BaAg<sub>2</sub>As<sub>2</sub> in No. 139, under uniaxial strain of +1.5% in the [100] direction by DFT (PBEsol) -> electronic density of states near the Fermi level (within about 0.2 eV) 0.402 states/eV per atom, strain energy 1.192 meV per atom, uniaxial normal stress (compression negative) 1.132 GPa
PdSi<sub>2</sub> in No. 140 by DFT (PBE) -> calculated bandgap energy 0.0 eV
AlGaNP in No. 6, sheared by +0.75% between the [001] and [100] axes by DFT (PBE) -> wavenumber of the lowest-lying optical phonon at the Brillouin zone centre (negative if imaginary) 59.53 cm^-1
GeSi<sub>5</sub>N<sub>8</sub> in No. 6, biaxially strained by -4.5% in the (001) plane by PET-MAD-S 1.6 (machine-learned potential) -> cell volume per atom 10 Å3/atom
InGa4AlP6 in R3, +2% biaxial strain in the (0001) plane, other dimensions held by r2SCAN+D3(BJ) -> wavenumber of the lowest-lying optical phonon at the Brillouin zone centre (negative if imaginary) 75.96 cm^-1, ε<sub>∞</sub> (isotropic average) 9.095, polarization-averaged long-wavelength refractive index 3.016
LuNbTe<sub>2</sub> in No. 164 by DFT (PBE) -> electronic density of states near the Fermi level (within about 0.2 eV) 0.461 states/eV per atom, ⟨v<sub>F</sub>⟩ 3.046 10⁵ m/s
Ti<sub>2</sub>Ni in No. 227, under uniaxial strain of +2.4% in the [001] direction by PET-MAD-S 1.6 (machine-learned potential) -> strain energy 2.026 meV per atom, uniaxial normal stress (compression negative) 1.858 GPa
MgSnSb<sub>2</sub> in No. 160 by r2SCAN meta-GGA (remark: doubtful) -> electronic density of states near the Fermi level (within about 0.2 eV) 0.104 states/eV per atom
ZnCO3 in R-3c, no. 167, at the lattice parameters of MnCO3 by PBE+U -> calculated smallest valence-to-conduction band gap at the same k-point 4.103 eV
ZrTi3O8 in Cm, at 10 GPa by GFN1-xTB (tight binding) (remark: doubtful) -> harmonic mean of the directional hole effective masses 3.200 m_0
WO in No. 221 by MACE-MPA-0 (machine-learned potential) -> bulk modulus K 136 GPa
LuAlO<sub>3</sub> in No. 12 by WC -> cell volume per atom 11 Å3/atom
Cd<sub>3</sub>SeTe<sub>2</sub> in No. 156 by DFT (PBE) -> a-axis length 4.585 Å, cell parameter along the c axis 11.22 Å, ρ 5.459 g cm⁻³, average nearest-neighbor distance 2.773 Å, smallest first-neighbour distance of tellurium 2.837 Å, first-shell Te bond distance (max.) 2.866 Å
ZnCdGaAl<sub>3</sub>O<sub>8</sub> in No. 160, biaxially strained by +0.75% in the (0001) plane by r2SCAN meta-GGA -> calculated smallest valence-to-conduction band gap at the same k-point 3.515 eV
Li2TiWO6 in P4/m by r2SCAN+rVV10 -> cell volume per atom 10 Å3/atom
C54 TiSi2 in Fddd by WC -> cell volume per atom 14 Å3/atom; vs experiment: volume 14.14 Å³/atom (diffraction)
GeZrO<sub>4</sub> in No. 65 by DFT (PBE) -> harmonic mean of the directional hole effective masses 1.800 m_0
TiMoS3Se in P3m1 by PBE+D3(BJ) -> ρ 4.829 g cm⁻³, average nearest-neighbor distance 2.431 Å, a-axis length 3.255 Å, cell parameter along the c axis 11.95 Å, average Ti-site bond length (6 nearest neighbors) 2.413 Å
Pt<sub>2</sub>TlS<sub>3</sub> in No. 164, biaxially strained by -0.75% in the (0001) plane by DFT (PBE) -> a-axis length 7.148 Å, cell parameter along the c axis 6.315 Å, ρ 8.209 g cm⁻³, average nearest-neighbor distance 2.487 Å, smallest first-neighbour distance of sulfur 2.357 Å, first-shell S bond distance (max.) 2.408 Å
WMo in No. 65, -3.6% biaxial (001) strain at constant perpendicular cell length by WC (remark: without LO-TO splitting) -> top zone-centre optical mode 282 cm^-1
CdMn6CrO12 in R-3 by PBE+U -> total magnetic moment per atom 1.3 μB per atom
Si<sub>4</sub>C<sub>3</sub>Ge in No. 25, external pressure of 2 GPa by rev-vdW-DF2 -> first-shell Si bond distance (max.) 2.433 Å, volumetric change -2.813 %
CoCu<sub>2</sub>Al in No. 166 by PET-OMat-S (machine-learned potential) -> Hill shear modulus 46.84 GPa, VRH Young's modulus 126.3 GPa, C<sub>11</sub> 204.0 GPa, C<sub>12</sub> 112.3 GPa, C<sub>13</sub> 93.53 GPa, C<sub>33</sub> 241.4 GPa
CdZnCl4, sheet by PET-OMat-S (machine-learned potential) -> E<sub>form</sub> -1.3 eV per atom